formula	space group	case	theory	mean atomic volume [Å^3/atom]	experiment
CsRbLi2BrCl3	Cm	-	PBEsol	28.7	-
MgAg2SiS4	#121	at 4 GPa	PET-OMat-S+D3(BJ) (machine-learned potential)	20.1	-
Si3CSn2	#44	-0.75% biaxial strain in the (100) plane	PBEsol	20.3	-
arsenopyrite-type IrN2	-	-0.75% uniaxial strain along [100]	PET-OMat-S (machine-learned potential)	9.3	-
Ga2SbTe4	#87	-	HSE06	32.4	-
zinc-blende AlN	-	at 8 GPa	PBEsol	10.1	AlN (P63mc) at ambient pressure: volume = 10.43 Å³/atom (diffraction)
NbSi2	#63	-	MACE-MPA-0 (machine-learned potential)	14.9	NbSi2 (P6222): volume = 14.60 Å³/atom (diffraction)
Al3TiRh4	#123	-	r²SCAN	13.6	-
RhCu	#123	-	r²SCAN	12.9	-
ordered SrSe0.5Te0.5	#129	-	PBEsol	38.2	-
Cs2SrSnTe4	#121	-	MS1	45.2	-
VCuAl2	#123	-	PBEsol	13.3	-
BaPtP	#187	-	r²SCAN	24.2	-
ZrGaSi2	#139	-	TM	15.8	-
Cu3Sb	#139	-	MS-PBEl	14.3	-
WMnMoAl	#216	-	PBEsol	14.0	-
Fe5Ru	#65	-	PBEsol	11.5	-
Mg2GaBiO6	#146	-	HSE06	10.9	-
CoRh4Ti5	P4/mmm	-	PBEsol	14.1	-
Zn2Ga2O5	#160	-	PBEsol	10.9	-
Tl2O2ClI	#25	-	rVV10	24.3	-
ordered Hf0.5Zr0.5Cr2	#216	-	HSE06	14.6	-
ordered WS0.5Se1.5	#2	-	rVV10	21.7	-
KGaSi	P-6m2	-	r²SCAN+D4	26.7	-